DFT results

When NaCO3 [R-3c] is calculated with GGA-PBEsol (remark: without LO-TO splitting), the highest Γ-point phonon frequency is 1441 cm-1.
We ran HSE on Rb2ZnF6 [Fm-3m] (at the lattice parameters of Rb2HgF6) (remark: doubtful: the run may have ended in a false, metastable or unconverged electronic or spin state; without LO-TO splitting) and found that its highest Γ-point phonon frequency is 480 cm-1.
When Ba2SrWO6 [Fm-3m] is calculated with PET-OMat-S (machine-learned potential) (remark: without LO-TO splitting), the highest Γ-point phonon frequency is 807 cm-1.
When YCu2As2 [P-3m1] is calculated with PET-OMat-S (machine-learned potential) (remark: without LO-TO splitting), the highest Γ-point phonon frequency is 213 cm-1.
We ran PET-OMAD-S (machine-learned potential) on In4AlN2As3 [R3m] (on the lattice of Ga4AlN2As3) (remark: without LO-TO splitting) and found that its highest Γ-point phonon frequency is 618 cm-1.
When NaAuSnSe2 [P2/c] is calculated with MACE-MPA-0 (machine-learned potential) (remark: without LO-TO splitting), the highest Γ-point phonon frequency is 223 cm-1.
When Ag2Ga2SeSTe2 [C2] is calculated with PBE0+SOC (remark: without LO-TO splitting), the highest Γ-point phonon frequency is 325 cm-1.
When Ti2RuRh [Fm-3m] is calculated with r²SCAN (remark: without LO-TO splitting), the highest Γ-point phonon frequency is 259 cm-1.
When Tl3IBr2 [Immm] is calculated with SevenNet-l3i5 (machine-learned potential) (remark: without LO-TO splitting), the highest Γ-point phonon frequency is 77 cm-1.
We ran r²SCAN on Li2O [P42/mnm] (remark: without LO-TO splitting) and found that its highest Γ-point phonon frequency is 713 cm-1. As measured, Li2O (antifluorite, Fm-3m) has a highest zone-centre phonon of 520 cm⁻¹ (powder, Raman spectroscopy).
We ran PET-OMAD-S (machine-learned potential) on Ga3Al2P3As2 [R3m] (remark: without LO-TO splitting) and found that its highest Γ-point phonon frequency is 439 cm-1.
When Cu3VSe3Te [R3m] is calculated with HSE (remark: without LO-TO splitting), the highest Γ-point phonon frequency is 357 cm-1.
We ran r²SCAN on Ca3AuN [Pm-3m] (remark: without LO-TO splitting) and found that its highest Γ-point phonon frequency is 330 cm-1.
When Ta3PtB4 [Pmmm] is calculated with PET-OMat-S (machine-learned potential) (remark: without LO-TO splitting), the highest Γ-point phonon frequency is 752 cm-1.
When tellurobismuthite (Bi2Te3) (-2.4% [1-100] uniaxial strain) is calculated with PET-OMat-S+D3(BJ) (machine-learned potential) (remark: without LO-TO splitting), the highest Γ-point phonon frequency is 146 cm-1. As measured, unstrained Bi2Te3 (R-3m) has a highest zone-centre phonon of 132.1 cm⁻¹ (Raman).
When Mo2Al3 [Fdd2] is calculated with GGA-PBEsol (remark: without LO-TO splitting), the highest Γ-point phonon frequency is 457 cm-1.
When Ba2CaWO6 [C2/m] (+1% uniaxial strain along [001]) is calculated with GGA-PBEsol (remark: without LO-TO splitting), the highest Γ-point phonon frequency is 809 cm-1. Measurements on unstrained Ba2CaWO6 (I4/m) find a highest zone-centre phonon of 834 cm⁻¹ (powder, Raman).
When ReRh2 [Cmcm] (5 GPa) is calculated with r²SCAN (remark: without LO-TO splitting), the highest Γ-point phonon frequency is 267 cm-1.
When IrClBr3 [Cc] is calculated with r²SCAN+D3(BJ) (remark: without LO-TO splitting), the highest Γ-point phonon frequency is 343 cm-1.
We ran GGA-PBEsol on Zr2TiRh3 [P4/mmm] (remark: without LO-TO splitting) and found that its highest Γ-point phonon frequency is 252 cm-1.
When Ca2MgTe2S [Immm] is calculated with r²SCAN (remark: without LO-TO splitting), the highest Γ-point phonon frequency is 243 cm-1.
When Hf2MoFe [Fm-3m] is calculated with HSE (remark: without LO-TO splitting), the highest Γ-point phonon frequency is 193 cm-1.
We ran GGA-PBEsol on Ga3Al2PAs4 [R3m] (-2.4% [11-20] uniaxial strain, lateral dimensions fixed) (remark: without LO-TO splitting) and found that its highest Γ-point phonon frequency is 386 cm-1.
We ran r²SCAN on wurtzite CdTe [P63mc] (at 8 GPa) (remark: without LO-TO splitting) and found that its highest Γ-point phonon frequency is 183 cm-1. Measurements on CdTe (F-43m) at ambient pressure find a highest zone-centre phonon of 141 cm⁻¹ (Raman scattering).
We ran rVV10 on TiTe3 [Cmcm] (remark: without LO-TO splitting) and found that its highest Γ-point phonon frequency is 236 cm-1.
We ran HISS on Co2HfSi2 [I4/mmm] (remark: without LO-TO splitting) and found that its highest Γ-point phonon frequency is 542 cm-1.
When Cu2SnTe3 [Imm2] (under biaxial strain of -0.8% in the (001) plane) is calculated with r²SCAN (remark: without LO-TO splitting), the highest Γ-point phonon frequency is 187 cm-1.
When Sr2Au [Pnnm] ((010) biaxial strain, ε∥ = +2.4%, ε⊥ = 0) is calculated with GGA-PBEsol (remark: without LO-TO splitting), the highest Γ-point phonon frequency is 123 cm-1.
We ran LDA on epsilon-Ti2N [P42/mnm] (remark: without LO-TO splitting) and found that its highest Γ-point phonon frequency is 675 cm-1.
We ran r²SCAN on ScAu4 [I4/m] (remark: without LO-TO splitting) and found that its highest Γ-point phonon frequency is 212 cm-1.
We ran PET-OMAD-S (machine-learned potential) on CoGe [Pnma] (remark: without LO-TO splitting) and found that its highest Γ-point phonon frequency is 299 cm-1.
We ran HSEsol on AlNbMo4 [P-3m1] (remark: without LO-TO splitting) and found that its highest Γ-point phonon frequency is 394 cm-1.